DFT results

cubic perovskite strontium titanium trioxide, (001)-plane biaxial strain: +3% | PET-OMat-S (machine-learned potential) (remark: without LO-TO splitting) | maximum zone-center phonon frequency (no LO-TO splitting) 506 cm^-1 [measured: unstrained SrTiO3 (cubic perovskite, Pm-3m): highest zone-centre phonon 544 cm⁻¹ (single crystal, 300 K, infrared ellipsometry)]
alpha-stannous selenide in No. 62 | DFT (LDA) | mean atomic volume 25.9 Å^3/atom [measured: SnSe (Fm-3m): volume 27.27 Å³/atom (diffraction)]
wurtzite aluminum monophosphide in No. 186 | GW (G0W0 from LDA) | calculated E_g 2.77 eV [measured: AlP (phase not stated): band gap 2.45 eV (approximate)]
ScInN2 in No. 12 | PET-MAD-S 1.6 (machine-learned potential) | enthalpy of formation -1.06 eV atom⁻¹
Sn2Si3CGe4 in No. 44, (001)-plane biaxial strain: +1% | PET-OMAD-S (machine-learned potential) | mean atomic volume 21.4 Å^3/atom
vanadium(IV) oxide in No. 62 | HSEsol | magnetic moment 0.33 μ_B/atom
Ba3SrCo2O6 in No. 9 | DFT (r2SCAN) | largest local magnetic moment (spin contribution) 2.490 μB
LaNi2BO6 in No. 155 | DFT (PBE) | density of states within about 0.2 eV of the Fermi energy 0.596 states/eV per atom | spin polarisation near the Fermi level -49.51 % | largest local magnetic moment (spin contribution) 0.735 μB
ErSmFe17 in No. 160 | DFT (PBE) | enthalpy of formation 0.00 eV atom⁻¹
In2TeSe, two-dimensional crystal, +2.25% equibiaxial in-plane strain | DFT (PBEsol) (remark: doubtful) | E_vac − E_CBM 4.40 eV
MoSeTe in No. 187, (0001)-plane biaxial strain: +1% | optB88-vdW | calculated E_g (direct) 0.452 eV
InAl3As3Sb in Ima2 | SevenNet-0 (machine-learned potential) | mean atomic volume 26.5 Å^3/atom
ZrSi3O8 in No. 65 | B3LYP | calculated E_g (direct) 5.117 eV
ZnPbF6 in No. 123 | PBE+D3(BJ) | crystallographic density D_x 4.350 g/cm^3 | mean nearest-neighbour distance 2.090 Å | lattice constant a 4.218 Å | cell length c 8.296 Å | mean Zn-site bond distance (CN = 6) 2.099 Å
Ga5P2As3 in No. 44 | DFT (PBEsol) | calculated E_g (direct) 0.885 eV [measured: GaAs0.6P0.4 (alloy, F-43m): band gap 1.91 eV (300 K)]
Ga2PAs in No. 115, (100)-plane biaxial strain: +0.5% | MACE-MPA-0 (machine-learned potential) | mean atomic volume 22.4 Å^3/atom
HfMoCN in No. 160 | revPBE | density of states within about 0.2 eV of the Fermi energy 0.396 states/eV per atom | mean Fermi velocity ⟨v_F⟩ 5.077 10⁵ m/s
Pt2Ni2GeSi3 in No. 6, uniaxial strain ∥ [100]: +1.5% | DFT (PBE) | lattice constant a 5.534 Å | unit-cell edge length b 3.480 Å | cell length c 5.921 Å | crystallographic density D_x 9.676 g/cm^3 | mean nearest-neighbour distance 2.351 Å | shortest center-to-vertex distance in the Ni coordination polyhedron 2.322 Å
In4PAs2Sb in Aem2 | DFT (PBE) | energy per atom referenced to the Pmm2 atomic arrangement 4.062 meV per atom
AlGa2N3 in No. 44, (001)-plane biaxial strain: +0.5% | DFT (PBEsol) (remark: without LO-TO splitting) | maximum zone-center phonon frequency (no LO-TO splitting) 692 cm^-1
Mo5B2Si (T2) | WC | density of states within about 0.4 eV of the Fermi energy 0.629 states/eV per atom
CuZn3O4 in No. 8 | DFT (PBE) | magnetic moment 0.12 μ_B/atom
disodium peroxide in No. 71 | HSE06@PBE | calculated E_g 3.84 eV
Sr2CdGeO5 in No. 25 | PBEsol+D3(BJ) | density of states within about 0.2 eV of the Fermi energy 0.137 states/eV per atom